When NaBr (Fm-3m) at ambient pressure is measured, the band gap is 7.1 eV.
Task: estimate the HSE06@PBE result for rocksalt NaBr (1.5 GPa).
Answer: calculated band-gap energy 5.52 eV

Task: estimate the GGA-PBEsol result for Ta₇Cr [Cmmm, No. 65].
Answer: calculated band-gap energy 0.00 eV

Task: estimate the MACE-MPA-0 (machine-learned potential) result for Tl4IrO4 [C2/m] (remark: doubtful: it relaxed to a cell whose proportions differ from the given one's by over 8%).
Answer: G_VRH 6.12 GPa, Young's modulus (Voigt–Reuss–Hill average) 16.31 GPa, isotropic Poisson ratio (VRH) 0.332, speed of sound (longitudinal, polycrystalline) 1.688 km/s, transverse sound velocity vt of the polycrystalline aggregate 0.847 km/s and Debye characteristic temperature from elastic data 99.14 K

Q: What does r²SCAN give for InAl₃Sb₂P₂ [P3m1, No. 156]?
A: The formation energy is -0.37 eV per atom.

Task: estimate the HSE result for Mg₃PdGa₂Al₃ [P-62m, No. 189].
Answer: volume per atom 18.0 A^3/atom

Task: estimate the GGA-PBEsol result for Nb₂W₂VC₅ [P3m1, No. 156] (remark: without LO-TO splitting).
Answer: highest Γ-point phonon frequency 732 1/cm

Measurements on ZnS (8-layer polytype, P63mc) find a volume of 19.71 Å³/atom (diffraction).
Q: What does r²SCAN give for ZnS [P3m1, No. 156]?
A: The volume per atom is 19.6 A^3/atom.

Q: What does SCAN give for Cd5BeS4Se2 [Pmm2] (remark: doubtful: it includes the strain energy of another functional's geometry)?
A: The formation energy is -0.78 eV per atom.

Q: What does GGA-PBEsol give for NiP₂O₆ [C2/m, No. 12] (in the unit cell of NiV₂O₆)?
A: The mean NN distance is 1.617 Å and the ⟨d⟩ from the P site to its 4 NNs is 1.647 Å.

Task: estimate the SevenNet-0+D3(BJ) (machine-learned potential) result for InAlO₃ [R3m, No. 160] (under biaxial strain of -2.4% in the (11-20) plane).
Answer: E(ε) − E(0) 10.89 meV per atom and average in-plane stress (σxx + σyy)/2 (tensile > 0) -6.505 GPa

Q: What does r²SCAN give for WCu4Al3 [I4/mmm]?
A: The volume per atom is 13.1 A^3/atom.

Task: estimate the WC result for TiAgIn [F-43m, No. 216].
Answer: volume per atom 20.6 A^3/atom